Within SevenNet-0 (machine-learned potential), Au3Pd2Cu2Al2 [P3m1] is found to have a volume of 15.3 A^3/atom.
Within revPBE, Heusler CuNi<sub>2</sub>Sn is found to have a volume of 13.9 A^3/atom. As measured, it has a volume of 13.05 Å³/atom (diffraction).
B1 LaP was studied in PBE, where its volume equals 27.7 A^3/atom. In experiments on it, the volume is 27.18 Å³/atom (diffraction).
Within r2SCAN, LaBiIn2O6 [R32] is found to have a volume of 14.0 A^3/atom.
Within MACE-MPA-0 (machine-learned potential), Sc4Al3N7 [R3m] is found to have a volume of 10.2 A^3/atom.
Si<sub>2</sub>GeSn [P-4m2] (+1% biaxial strain in the (110) plane) was studied in PET-MAD-S 1.6 (machine-learned potential), where its volume equals 24.6 A^3/atom.
Within GFN1-xTB (tight binding), SnGe<sub>3</sub> [Cm] is found to have a volume of 26.2 A^3/atom.
Within PBE, LiMgF<sub>3</sub> [Pm-3m] is found to have a volume of 12.3 A^3/atom.